Calculated properties

1. aluminium tantalate (space group C2/m): r2SCAN meta-GGA computed band gap 4.7 eV
2. LaLu2In (space group P4/mmm): r2SCAN meta-GGA bulk modulus 43 GPa
3. YNiHgGe2 (space group I-4m2), ε_biax = +0.75% in the (001) plane: DFT (PBEsol) computed band gap 0.0 eV
4. Cs2NaTaTe2Se2 (space group C2): SCAN computed band gap 2.0 eV
5. Cs2ZnSnTe4 (space group I-42m): r2SCAN meta-GGA (remark: without LO-TO splitting) highest zone-center phonon 199 cm-1
6. Zr2HfNbSe8 (space group C2/m), +2% biaxial strain in the (100) plane: HSE06 hybrid DFT computed band gap 0.0 eV
7. CsRbK2Cl4 (space group P2/m): HSE06 hybrid DFT formation energy -2.1 eV/atom
8. lead monoxide (space group Imm2), ε_biax = +0.8% in the (001) plane: B1WC computed smallest direct gap 2.469 eV [experimental value: unstrained PbO (P4/nmm): smallest direct gap 2.84 eV (300 K, optical absorption)]
9. CuPS4 (space group P-1): r2SCAN+D4 volume 24 Å³/atom
10. AlRh (space group I41/amd), on the lattice of AlCu: PBEsol+DMFT computed band gap 0.0 eV
11. MgScAu2 (space group P63/mmc): DFT (PBEsol) volume 19 Å³/atom
12. Ruddlesden-Popper Ba2ZrO4 (space group I4/mmm): rigid-ion Morse (force field) lowest optical phonon at the zone centre (negative if imaginary) 81.40 cm⁻¹